{"compound": "CaC₆", "space_group": "Pm3̄m, cubic", "method": "MACE-MPA-0 (machine-learned potential)", "compression modulus [GPa]": 271, "observed": "CaC6 (rhombohedral, R-3m): bulk modulus 119 GPa (300 K, synchrotron x-ray diffraction in diamond-anvil cell)"}
{"compound": "Ti₃ScN", "space_group": "Pm3̄m, cubic", "system": "P = 1.5 GPa", "method": "DFT-PBEsol", "volume [A^3/atom]": 15}
{"compound": "HfZrNbN₃", "space_group": "I4mm, tetragonal", "system": "+0.8% biaxial strain parallel to (001)", "method": "DFT-PBE", "a [Å]": 3.218, "cell length c [Å]": 13.57, "ρ [g/cm3]": 9.560, "⟨dNN⟩ [Å]": 2.219, "min. N–1NN distance [Å]": 2.154, "longest N–neighbour distance in the first coordination sphere [Å]": 2.368}
{"compound": "ZnV₂O₆ (zinc metavanadate)", "space_group": "C2, monoclinic", "system": "+0.5% axial strain in the [001] direction", "method": "DFT-PBE", "calculated energy band gap [eV]": 2.5, "observed": "ZnV2O6 (C2): optical gap 2.09 eV (from a Tauc plot for an indirect gap, at an unstated temperature, by diffuse reflectance, on a powder)"}
{"compound": "Al₅InAsSb₅", "space_group": "Cm, monoclinic", "method": "DFT (r2SCAN)", "mean Al-site bond distance (CN = 4) [Å]": 2.643}
{"compound": "TiNiSi2", "space_group": "P4/mmm", "system": "+1.5% biaxial strain in the (010) plane", "method": "DFT-PBE", "average DOS within approximately ±0.2 eV of the Fermi level [states/eV per atom]": 0.513, "average Fermi velocity [10⁵ m/s]": 4.167}
{"compound": "In₃Al₃NSb₅", "space_group": "P3m1, trigonal", "method": "PET-MAD-S 1.6 (machine-learned potential)", "volume [A^3/atom]": 29}
{"compound": "SiSn", "space_group": "R3m, rhombohedral", "system": "-3% biaxial strain parallel to (0001), zero out-of-plane strain", "method": "DFT-PBEsol", "calculated smallest valence-to-conduction band gap at the same k-point [eV]": 0.733}
{"compound": "MgZn₃Sb₂S", "space_group": "P4/mmm, tetragonal", "method": "DFT (LDA)", "volume [A^3/atom]": 23}
{"compound": "WSe3", "space_group": "P-421m", "method": "DFT-PBE", "hole conductivity effective mass (directional harmonic mean) [m_e]": 1.444}
{"compound": "Ba₃Cd₂As₄", "space_group": "C2/m, monoclinic", "method": "DFT-PBE", "ρ [g/cm3]": 5.616, "⟨dNN⟩ [Å]": 2.927, "a [Å]": 17.29, "unit-cell edge length b [Å]": 4.650, "cell length c [Å]": 7.428, "conventional-cell β [°]": 112.0, "observed": "a = 17.089, b = 4.608, c = 7.304 Å (single crystal, 296 K, single-crystal X-ray diffraction, on the paper's own axes)"}
{"compound": "GaScO₃", "space_group": "R3c, rhombohedral", "method": "DFT (LDA)", "calculated smallest valence-to-conduction band gap at the same k-point [eV]": 3.897}
{"compound": "Nb2CrN3", "space_group": "P-6m2", "method": "DFT-PBEsol", "volume [A^3/atom]": 10}
{"compound": "fcc Ir", "space_group": "Fm-3m", "system": "at 4 GPa", "method": "DFT-PBEsol", "average DOS within approximately ±0.2 eV of the Fermi level [states/eV per atom]": 0.899, "average Fermi velocity [10⁵ m/s]": 8.050}
{"compound": "CaMoSe₂Cl", "space_group": "I4̄m2, tetragonal", "method": "DFT (LDA)", "volume [A^3/atom]": 25}
{"compound": "BN (boron nitride)", "space_group": "P6̄m2, hexagonal", "system": "P = 1 GPa", "method": "rev-vdW-DF2", "volume [A^3/atom]": 9, "observed": "BN (F-43m) at ambient pressure: volume 5.91 Å³/atom (diffraction)"}
{"compound": "Li4TiCO6", "space_group": "C2", "system": "-3% biaxial strain in the (001) plane", "method": "DFT-PBEsol", "volume [A^3/atom]": 10}
{"compound": "B2 cesium chloride", "system": "-0.5% biaxial strain parallel to (111)", "method": "PW91", "strain energy [meV atom⁻¹]": 0.274, "half-trace of the in-plane stress tensor (compression negative) [GPa]": -0.111}
{"compound": "KNbO3", "space_group": "Amm2", "system": "+1% uniaxial strain along [100]", "method": "PET-OMAD-S+D3(BJ) (machine-learned potential)", "volume [A^3/atom]": 13, "observed": "unstrained KNbO3 (Amm2): volume 12.94 Å³/atom (diffraction)"}
{"compound": "HgZn3S2Se2", "space_group": "P3m1", "method": "DFT-PBEsol", "a [Å]": 3.969, "cell length c [Å]": 13.08, "ρ [g/cm3]": 5.758, "⟨dNN⟩ [Å]": 2.386}
{"compound": "TiRuIr₂Si₈", "space_group": "P2/m, monoclinic", "system": "P = 4 GPa", "method": "DFT-PBEsol", "average DOS within approximately ±0.4 eV of the Fermi level [states/eV per atom]": 0.388}
{"compound": "hcp Cu", "space_group": "P63/mmc", "system": "+2% biaxial strain in the (0001) plane", "method": "DFT-PBEsol", "average DOS within approximately ±0.2 eV of the Fermi level [states/eV per atom]": 0.323, "average Fermi velocity [10⁵ m/s]": 9.921, "half-trace of the in-plane stress tensor (compression negative) [GPa]": 5.421}
{"compound": "In₂AlP₂As", "space_group": "I4̄m2, tetragonal", "method": "DFT (r2SCAN)", "Debye temperature derived from elastic moduli [K]": 328.3}
{"compound": "orthorhombic bismuth nickelate", "space_group": "Pnma, orthorhombic", "system": "+3% biaxial strain parallel to (001)", "method": "CHGNet 0.3.0 (machine-learned potential)", "strain energy [meV atom⁻¹]": 10.84, "half-trace of the in-plane stress tensor (compression negative) [GPa]": 4.381}